DFT results

compound, space group, system, experimental value, functional, remark, net magnetic moment [μB per atom]
L21 MnRh2Sn, -, "(110) slab, 4.4 Å slab", -, r2SCAN, -, 1.19
VNbO4, F222, -, -, vdW-DF-cx, -, 0.31
cupric oxide (CuO), -, "(101)-oriented film, roughly 8 Å in thickness, outermost O sites occupied by Se", -, r2SCAN, -, 0.10
Mn2Cu3, C2/m, "(100) surface, 7.3 Å film", -, PBEsol, -, 1.48
full-Heusler Co2SnZr, -, "(110) slab, 6.6 Å slab", -, PBEsol, -, 0.06
intermetallic MnFe2Co, No. 44, "(010) slab, 4.0 Å slab", -, r2SCAN, -, 2.87
Ni, Fm-3m, "(111) surface, 6.0 Å film", -, PBEsol, -, 0.70
CoPt, P2/m, -, CoPt (P4/mmm): net moment 1.2 μB/atom, PBEsol, -, 1.08
Rb2OsBr6 (rubidium osmium bromide), No. 225, "(111) slab, 6.0 Å slab", -, r2SCAN, -, 0.22
Fe2CoNi, Cm, "(010) surface, 3.8 Å film", -, r²SCAN+rVV10, -, 2.20
CsFe2As2 (cesium iron arsenide), No. 139, "(101) slab, 10.8 Å slab", -, r2SCAN, -, 0.72
B2 CoFe, Pm-3m, -, "saturation moment per atom 2.5 μB (ordered CsCl type, 298 K, atomically ordered, approximate value)", PBE, -, 2.26
trirutile iron tellurate, -, "(001) slab, 9.0 Å slab", -, PBE+U, not the ground state, 1.11
TiVN2 (titanium vanadium nitride), No. 123, "(110) slab, 6.2 Å slab", -, PBEsol, -, 0.13
tetragonal SRO, No. 140, -, "SrRuO3 (perovskite): saturation moment per atom 0.32 μB (approximate, ground state)", HSE06, -, 0.40
NaCrSe2 (sodium chromium selenide), -, "(11-20)-oriented film, ~8 Å thick, indexed on the ordered crystal's axes, outermost Na replaced by Hg", -, PBEsol+U, -, 0.62
KTiSe2, R3m, "(11-20) surface, 5.6 Å film", -, PBE, -, 0.07
BaCo2As2 (barium cobalt arsenide), No. 139, -, -, r²SCAN+rVV10, -, 0.15
InTiF4 (indium titanium fluoride), No. 215, "(110) slab, 7.3 Å slab", -, PBEsol, -, 0.17
L12 Fe3Ni, -, -, -, PBEsol, -, 1.55
CoGeRuSi, No. 4, "(100) slab, 9.3 Å slab", -, PBEsol, -, 0.00
TiVO4, Cmmm, -, -, vdW-DF2, -, 0.17
L12 Fe3Ga, -, "(111) slab, 8.3 Å slab", -, r²SCAN+rVV10, -, 1.90
RhCuF8 (rhodium copper fluoride), No. 44, -, -, PBEsol, -, 0.20
CeAuSb2 (cerium gold antimonide), No. 129, "(100) slab, 6.6 Å slab", -, PBEsol, -, 0.14
intermetallic Mg8LaPr3, No. 115, -, -, PBE, -, 0.64
CuMnAs (copper manganese arsenide), No. 129, "(100) slab, 5.3 Å slab", -, PBEsol, not the ground state, 1.16
α-titanium trichloride, No. 148, "two-dimensional structure, layer number N = 1", -, WC, -, 0.25
Ni2O4Zn spinel, -, -, -, LDA, -, 0.26
B2Fe4MnSi, No. 140, -, "B2Fe4MnSi (alloy, tetragonal Cr5B3 type, I4/mcm): saturation moment per atom 1.065 μB (5 K, SQUID magnetometry)", PBE, -, 1.01
intermetallic Co2GaAl, -, "(110)-oriented film, roughly 8 Å in thickness, outermost Al sites occupied by Zn", -, PBE, -, 0.10
CMn7NV, No. 123, -, -, r2SCAN, doubtful, 1.67